DFT results

HSE06 gives NaCdCl3 (R-3) a computed band gap of 5.27 eV.
TM gives RbCoO6Cl (P312) a net magnetic moment of 0.11 μB/atom.
OFR2 gives wurtz-kesterite CZSiS (uniaxially strained by -1.5% along [100]) a computed band gap of 1.79 eV. Experiment gives unstrained Cu2ZnSiS4 (orthorhombic, wurtzite-derived, Pmn21) a band gap of 2.94 eV.
HSE06 predicts that Nb2Mn2FeAl (Cmcm) has a net magnetic moment of 0.91 μB/atom.
BLYP predicts that Sn2MgO3 (Pmn2_1) ((001) biaxial strain, ε = +1%) (remark: doubtful) has a mean electron effective mass of 0.54 m_e.
HSE12 gives La2SnBr2 (R-3m) (-1% biaxial strain in the (0001) plane) a computed smallest direct gap of 0.937 eV.
HSE06 gives Rh2NiCuAl4 (Amm2) a computed band gap of 0.00 eV.
r2SCAN gives FeGa2Al6 (P-62m) a transverse speed of sound in a polycrystal of 3.219 km/s and an elastic Debye temperature of 429.5 K.
r2SCAN predicts that a 2D sheet of dithallium oxide (Tl2O) has an ionization energy of 5.01 eV.
MACE-MPA-0 (machine-learned potential) gives ZrPtSi (Pnma) a volume of 16.6 Å³/atom. In the lab, it shows a volume of 16.17 Å³/atom (295 K, diffraction).
LAK predicts that ordered PbS0.4Se0.2Te0.4 (I4mm) ((110) biaxial strain, ε = +1.6%) has a computed band gap of 1.15 eV.
HSE06 predicts that MAX-phase Zr2InN (shear strain of +4.5% between the [0001] and [1-100] directions) has a computed band gap of 0.00 eV.
AK13 gives InZnI3 (C2/m) a median energy of the optical transitions of 6.178 eV.
rev-vdW-DF2 gives PtIrGeSi (Pm) (-0.75% biaxial strain in the (010) plane) a volume of 15.5 Å³/atom.
r2SCAN gives magnesium zirconium trioxide (MgZrO3) (P4mm) a computed smallest direct gap of 3.238 eV.
HSE06 predicts that Ag2FeSiS4 (Pc) (spins up-down-up-down) has a net magnetic moment of 0.00 μB/atom.
HSE06 predicts that PbBiAsO5 (P-1) has a volume of 16.8 Å³/atom.
r2SCAN gives Hf3Ga2 (P4/mbm) ((001) biaxial strain, ε = +1%) a strain normal to the (001) plane of -1.644 %.
HSE06 gives ScZr2Au3Al3 (Amm2) (+2% biaxial strain in the (001) plane, other dimensions held) a computed band gap of 0.00 eV.
HSE06 gives Zr2MoC2 (P-6m2) (with the lattice vectors of Ti2MoC2) a density of states within about 0.2 eV of the Fermi level of 0.201 states/eV per atom.
MACE-MPA-0 (machine-learned potential) predicts that Ti2CoPd (P4/mmm) has a bulk modulus of 133 GPa.
rVV10 gives C8H24Cl2AuN4O8 (P-1) a formation energy of -0.18 eV/atom.
r2SCAN predicts that TiMoTaC3 (C2/c) has a density of 9.464 g/cm³, a mean distance to the nearest neighbour of 2.174 Å, a lattice constant a of 5.367 Å, a lattice constant b of 9.317 Å, a lattice constant c of 5.373 Å and a β of the conventional cell of 109.5 °.
PBEsol gives Sr4Zn (I4/mmm) (biaxially strained by +2.4% in the (100) plane, cell otherwise fixed) a density of states within about 0.2 eV of the Fermi level of 0.998 states/eV per atom, an energy relative to the unstrained cell of 6.631 meV/atom and a mean in-plane stress, positive in tension of 0.990 GPa.